Simulation summary

At the PET-OMAD-S (machine-learned potential) level, cubic Rb₄ClF₃ in Pm3̄m shows an average volume per atom of 26 Å³ per atom.

According to PBEsol, trigonal Ta₂WCN₂ in P3m1 has a mass per unit volume of 15.36 g/cc, a mean nearest-neighbour distance of 2.190 Å, a unit cell dimension a of 2.917 Å, a lattice constant c of 8.589 Å and an average W-site bond length (6 nearest neighbors) of 2.174 Å.

According to LDA, tetragonal ordered Ga₀.₅Al₀.₅N in I4̄2d has a harmonic mean of the directional hole effective masses of 0.547 m_e.

At the PBEsol level, rock-salt BaSe in Fm3̄m shows a harmonic mean of the directional hole effective masses of 0.456 m_e, a Hill-averaged shear modulus GH of 22.79 GPa, a VRH-averaged elastic modulus E of 57.55 GPa, a single-crystal elastic constant C11 of 93.53 GPa and a single-crystal elastic constant C12 of 13.78 GPa.

According to PBEsol, HfZrCN in P3m1 has a DOS near EF (about ±0.2 eV) of 0.317 states/eV per atom, an average Fermi velocity of 5.106 10⁵ m/s, a Hill-averaged shear modulus GH of 157.2 GPa, a VRH-averaged elastic modulus E of 389.8 GPa, a single-crystal elastic constant C11 of 480.3 GPa and a single-crystal elastic constant C12 of 152.3 GPa.

According to PBE, alpha-Sn in Fd-3m has an average volume per atom of 37 Å³ per atom. When it is measured, the volume is 34.19 Å³/atom (diffraction).

At the PBEsol level, rutile-type OsO₂ shows a DOS near EF (about ±0.2 eV) of 0.482 states/eV per atom, a Hill-averaged shear modulus GH of 94.76 GPa, a VRH-averaged elastic modulus E of 258.3 GPa, a single-crystal elastic constant C11 of 332.9 GPa, a single-crystal elastic constant C12 of 298.8 GPa and a single-crystal elastic constant C13 of 240.1 GPa.

At the r²SCAN level, cubic ordered Ta₀.₅Nb₀.₅Mo in Fm3̄m shows a compression modulus of 234 GPa.

According to PBEsol, cubic Ir₂B in Fm3̄m has an average volume per atom of 12 Å³ per atom.

At the PET-OMAD-S (machine-learned potential) level, cubic ZrCoAs in F4̄3m (remark: without LO-TO splitting) shows an ω_max(Γ) of 251 cm^-1.

At the PBEsol level, tetragonal MoGeSi in I4mm (remark: without LO-TO splitting) shows an ω_max(Γ) of 362 cm^-1.

At the r²SCAN level, tetragonal LuNi₂Ga₂ in I4/mmm shows a DOS near EF (about ±0.2 eV) of 0.729 states/eV per atom.

At the PBEsol level, CsAu in Pm-3m shows a Hill-averaged shear modulus GH of 8.24 GPa, a VRH-averaged elastic modulus E of 20.94 GPa, a single-crystal elastic constant C11 of 22.36 GPa, a single-crystal elastic constant C12 of 11.68 GPa and a single-crystal elastic constant C44 of 11.01 GPa.

At the PBEsol level, rhombohedral LaAlO₃ in R3̄c (+1% biaxial strain in the (0001) plane) shows a perpendicular strain ε⊥ along the (0001) normal of -0.475 %.

According to PET-OMAD-S (machine-learned potential), tetragonal CoOsAl₂ in P4/mmm has a Hill-averaged shear modulus GH of 118.9 GPa, a VRH-averaged elastic modulus E of 299.8 GPa, a Γ-point frequency of the computational cell's topmost phonon branch of 423.3 cm^-1, an E_mix (ref. OsAl and CoAl, both Pm3̄m) of 5.116 meV per atom, a νH of 0.261 and a polycrystalline longitudinal sound velocity of 6.035 km/s.

At the PET-MAD-S 1.6 (machine-learned potential) level, ScN in P63mc (on the lattice of GaN) shows a single-crystal elastic constant C11 of 371.8 GPa, a single-crystal elastic constant C12 of 353.5 GPa, a single-crystal elastic constant C13 of 355.8 GPa, a single-crystal elastic constant C33 of 275.7 GPa and a single-crystal elastic constant C44 of 21.67 GPa.